Within r²SCAN+rVV10, orthorhombic NaCuTiS3 [Pnma] is found to have a bulk modulus of 50 GPa.
monoclinic LaYO2(O2) [Cm] was studied in r²SCAN, where its bulk modulus equals 141 GPa.
Within r²SCAN, monoclinic Ca2GaIrO6 [P21/c] is found to have a largest atomic moment of 0.78 μB, a magnetisation of 0.00 T and a lead of parallel spins over the best other order of -16 meV per magnetic atom.
Within Boltzmann equation in PET-MAD, on a structure that the potential relaxed and DFT didn't, monoclinic Sn5Te6 [C2/m] (temperature: 300) is found to have a mean width of the phonons, as a share of their frequency, at 300 K by the Boltzmann equation in a learned potential of 3.23 %, a share of the heat-carrying phonons' scattering that is by four-phonon collisions at 300 K by the Boltzmann equation in a learned potential of 12.2 % and a free path beyond which half of the heat is carried at 300 K by the Boltzmann equation in a learned potential of 13.4 nm.
monoclinic SbAs3Te6(20-5) surface [P21/m] was studied in r²SCAN+D4, where its surface energy equals 0.18 J/m2.
Within Boltzmann equation in r²SCAN+U, orthorhombic manganese(II) tellurite (MnTeO3) [Pnma] is found to have a share of the lattice thermal conductivity that is tunnelling between modes at 300 K by the Boltzmann equation in r2SCAN+U of 18.94 % and a mean width of the phonons, as a share of their frequency, at 300 K by the Boltzmann equation in r2SCAN+U of 4.33 %.
CaZr2Ir2 [I4/mmm] was studied in the Boltzmann equation for a metal (on r²SCAN's electron-phonon coupling, with PBEsol's spin-orbit correction), where its mean free path of electrons at 300 K in r2SCAN, with any correction for spin-orbit coupling equals 6.1 nm, its phonon-limited resistivity at 300 K equals 34.96 μΩ cm, its resistivity at 300 K of a square wire 8 nm wide in r2SCAN, with any correction for spin-orbit coupling equals 34.0 μΩ cm, its Drude lifetime of the electrons at 300 K in r2SCAN, with any correction for spin-orbit coupling equals 12.3 fs, its ratio of the highest to the lowest resistivity by direction in r2SCAN, with any correction for spin-orbit coupling equals 2.03 and its phonon-limited resistivity at 300 K along the best direction in r2SCAN, with any correction for spin-orbit coupling equals 23.15 μΩ cm.
Within r²SCAN, double perovskite Ba2GdRuO6 is found to have a formation energy of -2.71 eV/atom.
Within HSE, monoclinic dibarium magnesium disilicate (Ba2MgSi2O7) [C2/c] is found to have a computed least direct gap of 6.47 eV.
LuAuO2 [R-3m] was studied in HSE (remark: with spin-orbit coupling), where its energy above competing phases equals 47 meV/atom.
The (100) surface of Ti6C2N [P42/mnm] was studied in r²SCAN, where its surface energy equals 2.87 J/m2.
NiTi2O5 [C2/c] was studied in r²SCAN+U, where its magnetic moment equals 0.00 μB/atom.
Within Boltzmann equation in PET-OMat, on a structure that the potential relaxed and DFT didn't, monoclinic gadolinium orthoniobate (GdNbO4) [C2/c] (temperature: 300, grain: 20) is found to have a mean width of the phonons, as a share of their frequency, at 300 K by the Boltzmann equation in a learned potential of 3.44 %, a share of the lattice thermal conductivity that is tunnelling between modes at 300 K by the Boltzmann equation in a learned potential of 14.17 %, a share of the heat-carrying phonons' scattering that is by four-phonon collisions at 300 K by the Boltzmann equation in a learned potential of 13.1 % and a free path beyond which half of the heat is carried at 300 K by the Boltzmann equation in a learned potential of 8.3 nm.
Within HSE, orthorhombic ErSeI [Pmmn] (remark: 4f levels left out) is found to have a computed band gap of 2.99 eV.
Within HSE, orthorhombic magnesium germanium nitride is found to have a computed least direct gap of 4.15 eV. As measured, MgGeN2 (Pna21) has a band gap of 4.28 eV (film, optical transmittance).
Cr2O(PO4) [Pnma] was studied in r²SCAN+U, where its largest atomic moment equals 3.12 μB, its magnetisation equals 0.00 T and its lead of parallel spins over the best other order equals -41 meV per magnetic atom.
tetragonal Pd7BiAs2 [I4/mmm] was studied in r²SCAN, where its density equals 10.78 g/cm³, its energy above competing phases equals 21 meV/atom, its cohesive energy equals 4.01 eV/atom and its states at Fermi level equals 0.51 per eV per atom.
GaAl3N4 [Pmn21] was studied in G0W0@r²SCAN, where its complexity factor of the holes by G0W0 equals 2.3, its hole mass by G0W0, in the lightest direction equals 0.45 mₑ, its hole mass by G0W0, in the heaviest direction equals 3.57 mₑ, its assured complexity factor of the holes by G0W0 equals 2.3 and its assured density-of-states mass of the holes by G0W0 equals 1.87 mₑ.
monoclinic Pd5Ge2 [C2/c] was studied in r²SCAN, where its shear modulus equals 24 GPa and its Young's modulus equals 69 GPa.
trigonal Cd3TeSe2 [P3m1] was studied in r²SCAN+rVV10, where its magnetic moment equals 0.00 μB/atom.
orthorhombic Nd3GaTe2 [Immm] was studied in Boltzmann equation in r²SCAN (remark: without scattering by electrons; metallic, and in good metals electrons carry most of the heat; the lattice part leaves out scattering by electrons, so may be too high), where its ratio of the best direction's lattice thermal conductivity to the worst's at 300 K by the Boltzmann equation in r2SCAN equals 1.28, its lattice thermal conductivity in its worst direction at 300 K by the Boltzmann equation in r2SCAN equals 10.75 W/(m K) and its mean lattice thermal conductivity in r2SCAN at 300 K equals 12.2 W/(m K).
Within r²SCAN, rhombohedral ScAsO3 [R3m] is found to have a largest coupling of a longitudinal thickness vibration of 7.5 %, a largest longitudinal piezoelectric strain coefficient of 13.6 pC/N, a largest transverse coefficient e31,f of a clamped film of 0.70 C/m², a largest longitudinal piezoelectric voltage coefficient of 139.8 mV m/N, a hydrostatic piezoelectric coefficient of 4.31 pC/N and a least principal strain coefficient in a field along the polar axis of 1.2 pC/N.
ZnGaON [Pca21] was studied in HSE, where its formation energy equals -1.05 eV/atom.
D019 Ti3Ga(30-31) surface [P63/mmc] was studied in GGA-PBEsol, where its work function equals 4.13 eV.